Al4Ba2AsP3 (space group P21, #4) (uniaxial strain ∥ [100]: -1.5%, transverse dimensions constant) was studied in DFT-PBE (remark: doubtful: the k-points may have missed a band edge, or a crossing of bands), where its conduction-band effective mass equals 0.54 m₀. Within MACE-MPA-0 (machine-learned potential), Mo4ZrTiN6 (space group P3m1, #156) (remark: without LO-TO splitting) is found to have a top zone-centre optical mode of 574 cm^-1. IrRu3O8 (space group Cmmm, #65) ((010) in-plane biaxial strain of +2%) was studied in DFT-r2SCAN, where its length of lattice vector a equals 6.282 angstrom, its b equals 6.474 angstrom, its unit-cell edge length c equals 6.389 angstrom, its ρ_calc equals 7.968 g cm⁻³, its mean distance to the closest neighbouring atom equals 1.960 angstrom and its d_min(O–first shell) equals 1.930 angstrom. Within DFT-PBE, LaYCo8B2 (space group P6/mmm) is found to have a largest local magnetic moment (spin contribution) of 1.600 μ_B. ordered Cd0.8Hg0.2Te (space group I-4, #82) ((001) in-plane biaxial strain of +2%) was studied in HSE06@PBE, where its computed energy gap equals 0.99 eV. Experiment gives unstrained Cd0.8Hg0.2Te (alloy, F-43m) a band gap of 1.05 eV (300 K, optical transmission). TaNb3O8 (space group Cmmm) was studied in DFT-r2SCAN (remark: doubtful: this method may have relaxed the cell to another structure than the given one), where its cell volume per atom equals 11.8 A^3/atom. Within DFT-r2SCAN, TaScO4 (space group P-4m2, #115) is found to have a ρ_calc of 7.587 g cm⁻³, a mean distance to the closest neighbouring atom of 2.017 angstrom, a length of lattice vector a of 3.497 angstrom, a unit-cell edge length c of 5.189 angstrom and a Sc-site bond length averaged over the 4 nearest neighbours of 2.056 angstrom. Within SevenNet-l3i5 (machine-learned potential), Co5Ti3 (space group Im-3m, #229) is found to have a speed of sound (longitudinal, polycrystalline) of 5.415 km/s, a polycrystalline shear wave velocity of 2.294 km/s and a θ_D^el of 334.7 K. O3-ScNaO2 ((0001) in-plane biaxial strain of +3%) was studied in rev-vdW-DF2, where its ΔE vs. the undeformed cell equals 19.89 meV atom⁻¹ and its mean in-plane stress σ_∥ (positive = tensile) equals 8.669 GPa. Within DFT (LDA), ZrN (space group P63/mmc, #194) is found to have a length of lattice vector a of 3.133 angstrom, a unit-cell edge length c of 5.388 angstrom, a ρ_calc of 7.628 g cm⁻³ and a mean distance to the closest neighbouring atom of 2.256 angstrom. As measured, ZrN (fcc, Fm-3m) has a density of 7.32 g/cm³. hcp Au was studied in DFT (LDA), where its B_0 equals 192 GPa. When Au (Fm-3m) is measured, the bulk modulus is 169 GPa (polycrystal, hard-drawn). Within MACE-MPA-0 (machine-learned potential), RbO4I (space group F-43m) (remark: without LO-TO splitting) is found to have a top zone-centre optical mode of 807 cm^-1. In the lab, RbO4I (I41/a) shows a highest zone-centre phonon of 853.3 cm⁻¹ (powder, 293 K, Raman). CrF2 (space group P21/c, #14) ((100) in-plane biaxial strain of +2.4%) was studied in PBE+D3(BJ) (remark: without LO-TO splitting), where its top zone-centre optical mode equals 465 cm^-1. W3MoSe8 (space group Imm2) (-1.5% biaxial strain in the (010) plane) was studied in PET-MAD-S 1.6+D3(BJ) (machine-learned potential), where its cell volume per atom equals 20.3 A^3/atom. GaCaSrSbO6 (space group I-4, #82) was studied in DFT-r2SCAN, where its conduction-band effective mass equals 0.33 m₀. Within GW (G0W0 from PBE), cubic TaNaO3 (space group Pm-3m, #221) (+3% uniaxial deformation along [001]) is found to have a computed minimum direct energy gap of 4.112 eV. In the lab, unstrained TaNaO3 (perovskite, Pnma) shows a band gap of 4.0 eV (approximate). SnInAg5Sb (space group Pmm2, #25) (+3% (001) biaxial strain, out-of-plane dimension fixed) was studied in DFT-PBEsol (remark: doubtful), where its ΔE vs. the undeformed cell equals 12.04 meV atom⁻¹. AlNiPtCo (space group Pmmm, #47) was studied in PET-OMat-S (machine-learned potential), where its VRH shear modulus G equals 74.05 GPa, its Hill-averaged Young's modulus equals 195.3 GPa, its Voigt-Reuss-Hill Poisson ratio ν_VRH equals 0.319, its speed of sound (longitudinal, polycrystalline) equals 4.997 km/s, its polycrystalline shear wave velocity equals 2.577 km/s and its θ_D^el equals 368.7 K. NiAs-type CuSn (space group P63/mmc, #194) was studied in DFT (LDA), where its DOS within ~0.2 eV of E_F equals 0.329 states/eV per atom and its ⟨v_F⟩ equals 11.63 10⁵ m/s. hexagonal MoTe2 ((0001) in-plane biaxial strain of +0.75%) was studied in DFT (LDA), where its hole conductivity effective mass (directional harmonic mean) equals 1.391 m₀. Within DFT-PBEsol, ordered Ge0.5Si0.5O2 (space group P63mc, #186) (remark: doubtful) is found to have a cell volume per atom of 18.9 A^3/atom. monoclinic GaInO3 ((001) in-plane biaxial strain of -0.8%) was studied in PET-OMAD-S (machine-learned potential), where its ΔE vs. the undeformed cell equals 1.368 meV atom⁻¹ and its mean in-plane stress σ_∥ (positive = tensile) equals -2.277 GPa. Within DFT-PBE, GaPb (space group I-4m2, #119) is found to have a length of lattice vector a of 5.747 angstrom, a unit-cell edge length c of 3.233 angstrom, a ρ_calc of 8.613 g cm⁻³ and a mean distance to the closest neighbouring atom of 2.985 angstrom. Fe2PtNi (space group Cmmm) (-3% biaxial strain in the (010) plane) was studied in DFT-PBEsol (remark: doubtful), where its ΔE vs. the undeformed cell equals 27.94 meV atom⁻¹. Within DFT-r2SCAN, Al2SrSe4 (space group Cccm, #66) (remark: doubtful) is found to have a conduction-band effective mass of 0.55 m₀. CsBiO2 (space group C2/c) was studied in DFT-PBE, where its cell volume per atom equals 26.3 A^3/atom. Within DFT-PBEsol, ZrSiO4 (space group F-43m) (-0.5% biaxial strain in the (110) plane) is found to have a ρ_calc of 2.181 g cm⁻³, a mean distance to the closest neighbouring atom of 1.678 angstrom, a d_min(Zr–first shell) of 1.937 angstrom, a largest Zr–ligand distance in the first coordination shell of 1.943 angstrom and a (110) out-of-plane strain of 0.666 %. Experiment gives unstrained ZrSiO4 (α, I41/amd) a density of 4.7 g/cm³. CrTiNbN3 (space group P3m1) (-3% biaxial strain in the (0001) plane) was studied in DFT-PBE (remark: doubtful), where its DOS within ~0.4 eV of E_F equals 0.445 states/eV per atom and its ΔE vs. the undeformed cell equals 27.34 meV atom⁻¹. FeAs4 (space group C2/c, #15) ((100) in-plane biaxial strain of +3%) was studied in DFT-PBEsol, where its largest As–ligand distance in the first coordination shell equals 2.608 angstrom and its (100) out-of-plane strain equals -1.594 %. Within DFT-r2SCAN, NbTaCN (space group P3m1, #156) ((10-10) in-plane biaxial strain of -3.6%) is found to have a cell volume per atom of 13.3 A^3/atom. Ti4C3N (space group R-3m, #166) ((0001) in-plane biaxial strain of +0.75%) was studied in DFT-PBEsol, where its DOS within ~0.2 eV of E_F equals 0.200 states/eV per atom, its ΔE vs. the undeformed cell equals 2.121 meV atom⁻¹ and its mean in-plane stress σ_∥ (positive = tensile) equals 4.533 GPa. Within DFT-PBE, CrDySmSi2 (space group C2/m, #12) is found to have a length of lattice vector a of 10.95 angstrom, a b of 4.217 angstrom, a unit-cell edge length c of 10.24 angstrom and a lattice parameter β (conventional cell) of 119.1 °.